First-principles data

Our DFT code (r2SCAN) predicts that SnSe doped to 10^18 cm⁻³ with sodium, grown at 700 °C in 10^−2.5 bar of hydrogen with the anion chemical potential a fraction 1 of the way from the anion-poor to the anion-rich limit, and subsequently annealed at 275 °C has a log₁₀ of the valence-band hole concentration in cm⁻³ of 20.40, an acceptor level E_A of 0.00104 eV, a log10 of the compensating charge concentration in cm⁻³ of 15.56 and a dopant supersaturation of -0.623 eV.
r2SCAN+rVV10 predicts that Na2Zr4Au3 in I4/mmm has a total magnetic moment per atom of 0.00 Bohr magnetons per atom.
PBE predicts that LaZrSb in P4/nmm has an enthalpy of formation of -0.83 eV/atom.
rev-vdW-DF2 gives 1T-TiTe₂ a volume per atom of 26.5 Å³ per atom. In experiments on TiTe2 (P-3m1), the volume is 26.76 Å³/atom (diffraction).
band alignment in G0W0 (on r2SCAN's bands) gives a (001) slab of Ca₂Ti₂O₅Cl₂ in I4/mmm, No. 139 a quasiparticle ionisation energy (IE) from G_0W_0 of 7.79 eV and an E_vac − E_CBM (G0W0, most stable face) of 3.82 eV.
r2SCAN predicts that TlLaF₄ in P4/mmm, No. 123 has a theoretical density of 6.30 g cm⁻³, an energy relative to competing phases of 40 meV per atom and an energy of cohesion of 5.18 eV/atom.
r2SCAN gives CuAlTe₂ in I4̄2d, No. 122 a volume per atom of 27.4 Å³ per atom.
PBEsol gives La₃Cu₄Ge₄ in Immm, No. 71 a theoretical density of 7.60 g cm⁻³ and a density of states at the Fermi level of 0.28 per eV per atom.
VASP (PBEsol with hybrid band edges) predicts that WSe₂:Ta ([Ta] = 10^20.64 cm⁻³, growth temperature 1000 °C, anion share 0.6) has a log₁₀ of the valence-band hole concentration in cm⁻³ of 20.64, an acceptor level E_A of 0.158 eV and a dopant supersaturation of -0.0712 eV.
PBE gives BaCa₃Au₄ in P4/mmm, No. 123 a total magnetic moment per atom of 0.00 Bohr magnetons per atom.
r2SCAN+rVV10 predicts that KSnCl₃ in Cmc2₁, No. 36 has a computed bandgap of 3.15 eV.
r2SCAN+U ΔSCF, scaled to measurement gives CsBaI3 in Cmcm an estimated E_abs (Eu²⁺, lowest 4f→5d) of 2.92 eV.
Our DFT code (r2SCAN) gives GaAs:Be ([Be] = 10^19.65 cm⁻³, growth temperature 700 °C, anion share 0.5) (remark: in holes, at the solubility limit) a log₁₀(doping limit/cm⁻³) of 20.49.
r2SCAN gives a (110) slab of CaGa₄ in C2/m, No. 12 a surface energy γ of 0.73 J/m².
DD-r2SCANH with spin-orbit coupling gives BiPO₄ in I4₁/amd, No. 141 a minimum direct energy gap less the fundamental gap with the dielectric-dependent hybrid DD-r²SCANH of 0.00 eV.
r2SCAN predicts that Cu2Hf5S12 in R-3m has a total magnetic moment per atom of 0.00 Bohr magnetons per atom.
PBE with harmonic solubility and trapping gives hydrogen in tungsten with 20 ppm of ruthenium at 300°C a base-10 logarithm of the apparent Sieverts coefficient in mol/(m³ Pa^½) of -9.06.
PBE gives a (010) slab of Ba₂Pt₂Cd in Immm, No. 71 a surface energy γ of 0.44 J/m².
HSE (33% exact exchange) defect energies in mass action gives GaAs, doped with 10^19.4 cm⁻³ Zn, grown at 1000 °C with anion share 0.5 a log₁₀ of the valence-band hole concentration in cm⁻³ of 19.40.
r2SCAN gives the (131) surface of TmNiGe3 in Cmmm (no spin) a WF of 4.13 eV.
r2SCAN predicts that the (021) surface of Ba2Pt2Ag in Cmce has a surface energy γ of 0.62 J/m².
r2SCAN+U gives Ba₂MnFeO₆ in Fm3̄m, No. 225 a theoretical density of 6.42 g cm⁻³, an energy relative to competing phases of 85 meV per atom and a density of states at the Fermi level of 0.42 per eV per atom.
r2SCAN predicts that CaY₂CF₄ in R3̄m, No. 166 has a total magnetic moment per atom of 0.00 Bohr magnetons per atom.
r2SCAN+rVV10 predicts that NiSn₁₇Se₃₆ in P3̄m1, No. 164 has a theoretical density of 5.83 g cm⁻³, an energy relative to competing phases of 12 meV per atom and an energy of cohesion of 3.41 eV/atom.